Computed values

1. orthorhombic TaTi$_3$Si$_4$ [Pmmm, No. 47], Mg dopant on a Ti site (site 1 of 3), 1 in 12: r²SCAN (remark: doubtful: it includes the strain energy of another functional's geometry) substitution energy E$_{sub}$ 1.80 eV
2. vacancy-ordered double perovskite Cs2WCl6 [Fm-3m]: PBE lattice parameter a 10.55 Å, density 3.751 g/cm^3, mean nearest-neighbour distance 2.690 Å, minimum atomic pair distance r$_{min}$ 2.391 Å [measured: a = 10.245 Å (293 K, diffraction)]
3. W2Mo3 [C2/m]: PBE lattice parameter a 13.07 Å, unit-cell parameter b 4.478 Å, unit-cell edge length c 2.745 Å, density 13.69 g/cm^3, mean nearest-neighbour distance 2.742 Å, conventional-cell β 98.02 deg
4. monoclinic WMo$_2$Pt$_6$ [C2/m, No. 12]: vdW-DF2 mean density of states in a window of roughly ±0.4 eV centred on E$_F$ 0.579 states/eV per atom
5. rock-salt ZrC [Fm-3m, No. 225]: r2SCAN+rVV10 calculated energy gap 0.00 eV
6. rhombohedral ordered GeSe$_{0.75}$S$_{0.25}$ [R3m, No. 160]: rev-vdW-DF2 volume per atom 22.6 A^3/atom
7. rhombohedral CdHgSTe [R3m, No. 160], (11-20) facet, 6.6 Å film: LDA (remark: doubtful: it includes the strain energy of another functional's geometry) surface energy γ 0.37 J/m²
8. tetragonal InSi$_2$NbO$_8$ [I-4m2, No. 119]: SevenNet-l3i5+D3(BJ) (machine-learned potential) ΔH$_f$ -2.44 eV atom⁻¹
9. trigonal ZrSiC$_2$ [P3m1, No. 156]: PBEsol lattice parameter a 3.298 Å, unit-cell edge length c 11.16 Å, density 4.525 g/cm^3, mean nearest-neighbour distance 1.987 Å, minimum atomic pair distance r$_{min}$ 1.883 Å
10. trigonal Ti$_4$Cr$_2$CN [P-3m1, No. 164], neutral vacant N site, 32-atom cell, from the pure elements: PBE defect formation enthalpy ΔH$_f$ 3.55 eV
11. rhombohedral Ta$_2$Mo$_2$O$_{11}$ [R-3m, No. 166], sheet, 2 layers: PBE+D3(BJ) mean nearest-neighbour distance 1.814 Å, height difference Δz between the highest and lowest atoms 17.66 Å, avg. interlayer spacing 8.460 Å
12. monoclinic HfNbS$_4$ [P2/m, No. 10], sheet, 2 layers: optB88-vdW mean density of states in a window of roughly ±0.2 eV centred on E$_F$ 0.419 states/eV per atom
13. hexagonal ordered In$_{0.5}$Ga$_{0.5}$Te [P-6m2, No. 187]: r2SCAN+D3(BJ) elastic stiffness constant C$_{33}$ 27.51 GPa, elastic stiffness constant C$_{44}$ 7.10 GPa, Voigt-Reuss-Hill Poisson ratio ν$_{VRH}$ 0.245
14. GaAlO3 [R-3], neutral Ga vacancy, 40-atom cell: PBEsol total spin magnetic moment of the cell 2.999 μ_B, maximum local spin moment 0.380 μ_B
15. hexagonal W$_3$MoS$_4$Se$_4$ [P-6m2, No. 187], P dopant on a Se site (site 1 of 2), 8.33% P: PBE+D3(BJ) calculated largest gap near E$_F$ 0.224 eV, calculated energy gap between occupied and unoccupied states 0.000 eV
16. cubic CsRbAgSbCl$_6$ [F-43m, No. 216]: PET-OMAD-S+D3(BJ) (machine-learned potential) volume per atom 28.2 A^3/atom
17. β-Si$_3$N$_4$ [P6$_3$/m, No. 176], (0001) facet, 5.8 Å film: LDA ionization energy 6.41 eV
18. beta-ZrNCl, S dopant on a Cl site, 1 in 8: LAK calculated largest gap near E$_F$ 2.027 eV, calculated energy gap between occupied and unoccupied states 0.000 eV [measured: undoped ZrNCl (R-3m): band gap = 2.5 eV]
19. wurtzite GaAs [P63mc], (10-10) surface, 14.0 Å film: PBE0@PBE ionization energy 5.60 eV [measured: GaAs (F-43m): ionisation energy = 5.4 eV (clean surface prepared in UHV, approximate)]
20. monoclinic In$_6$PAs$_4$Sb [Pm, No. 6], neutral In-on-As antisite defect (site 4 of 4), 24-atom cell: r²SCAN calculated energy gap between occupied and unoccupied states 0.000 eV
21. orthorhombic ordered Ge$_{0.5}$Si$_{0.5}$O$_2$ [Pmn2$_1$, No. 31], (100) facet, 4.2 Å film: MACE-MPA-0 (machine-learned potential) surface energy γ 1.76 J/m²
22. orthorhombic ordered Sc$_{0.5}$Ga$_{0.5}$N [Pmmn, No. 59], (010) facet, 9.0 Å film: PBEsol calculated lowest direct bandgap 1.779 eV
23. MgZn2SeTe2 [Imm2], (010) surface, 6.4 Å film: PBEsol ionization energy 5.19 eV
24. trigonal GaBAs$_2$ [P3m1, No. 156], Te dopant on an As site (next to 4 B), 25% Te: revTPSS (remark: doubtful) mean density of states in a window of roughly ±0.4 eV centred on E$_F$ 0.162 states/eV per atom
25. monoclinic TaSnTe$_4$ [P2/m, No. 10], sheet, 2 layers: PBE+D3(BJ) work function φ 4.93 eV
26. monoclinic Ga$_3$AlN$_2$P$_2$ [Cm, No. 8], C dopant on a N site (next to 4 Ga), 1 in 8: PBEsol substitution energy E$_{sub}$ 2.02 eV
27. FeSi-type CrSi, (001) facet, 11.4 Å film: r²SCAN (remark: doubtful) work function φ 4.42 eV [measured: CrSi (P213): work function = 3.47 eV (298 K)]
28. Na3SbS4 [I-43m], (001) surface, 7.1 Å film: PBEsol ionization energy 6.38 eV
29. Ti2WNiSi4 [Pm]: PBEsol lattice parameter a 4.765 Å, unit-cell parameter b 3.548 Å, unit-cell edge length c 6.662 Å, density 6.725 g/cm^3, mean nearest-neighbour distance 2.370 Å, mean bond length at the W site for 6-fold coordination 2.527 Å
30. monoclinic ordered Hf$_{0.5}$Zr$_{0.5}$S$_2$ [P2/m, No. 10], sheet, 3 layers: GLLB-SC (remark: doubtful) electron effective mass m* 0.47 m_e
31. trigonal Pb$_3$SnGe$_2$P$_6$ [P31m, No. 157]: LDA volume per atom 27.0 A^3/atom
32. tetragonal Ta$_3$NbC$_2$N$_2$ [I4/mmm, No. 139]: PBEsol mean density of states in a window of roughly ±0.4 eV centred on E$_F$ 0.373 states/eV per atom, enthalpy of mixing ΔH$_{mix}$ from the P4/mmm end members Nb$_2$CN and Ta$_2$CN 2.580 meV atom⁻¹